Task: estimate the PET-OMat-S (machine-learned potential) result for PdAg3 (I4/mmm) (-1.5% uniaxial strain along [001]).
Answer: energy relative to the unstrained cell 0.493 meV/atom and uniaxial stress, positive in tension -0.581 GPa

Q: What does revPBE give for Al4P3As (#8) (-3.6% uniaxial strain along [010], other dimensions held)?
A: The theoretical band gap is 1.2 eV.

Q: What does SevenNet-l3i5 (machine-learned potential) give for Cd4CF4 (I4/mmm)?
A: The lowest optical phonon at the zone centre (negative if imaginary) is -52.73 cm⁻¹.

Q: What does Stillinger-Weber (force field) give for ZnHg2S2Se (#8)?
A: The shear modulus (Hill average) is 23.49 GPa, the Young's modulus (Hill average) is 63.00 GPa, the Poisson's ratio (Hill average) is 0.341, the longitudinal speed of sound in a polycrystal is 3.738 km/s, the transverse speed of sound in a polycrystal is 1.837 km/s and the elastic Debye temperature is 212.2 K.

Q: What does SevenNet-l3i5 (machine-learned potential) give for Sn2Mo (#180) (remark: doubtful: it relaxed to a cell whose proportions differ from the given one's by over 8%; without LO-TO splitting)?
A: The top optical phonon is 183 cm⁻¹.

Task: estimate the revPBE result for Pt2Co2GeSi3 (#6).
Answer: theoretical band gap 0.0 eV

Task: estimate the PBEsol result for Mo4VSi10 (#139) (at 5 GPa).
Answer: volume 13 Å³ per atom

Task: estimate the rev-vdW-DF2 result for ZrHfSe3Te (#156) (-1.5% biaxial strain in the (0001) plane).
Answer: volume 26 Å³ per atom

Q: What does LDA give for anatase-type ZrO2?
A: The volume is 14 Å³ per atom.
In the lab, ZrO2 (P21/c) shows a volume of 11.74 Å³/atom (diffraction).

Task: estimate the LAK result for AlMn2As (#4).
Answer: net moment 1.3 μB per atom

Q: What does PBE give for Ba4SrZr5O15 (Cmmm)?
A: The volume is 15 Å³ per atom.

Q: What does SevenNet-l3i5 (machine-learned potential) give for a free-standing 2D crystal of AuBr (+1% biaxial strain in its plane) (remark: doubtful: it relaxed to a cell whose proportions differ from the given one's by over 8%)?
A: The energy relative to the unstrained cell is 0.480 meV/atom and the mean in-plane stress, positive in tension is 0.151 N/m.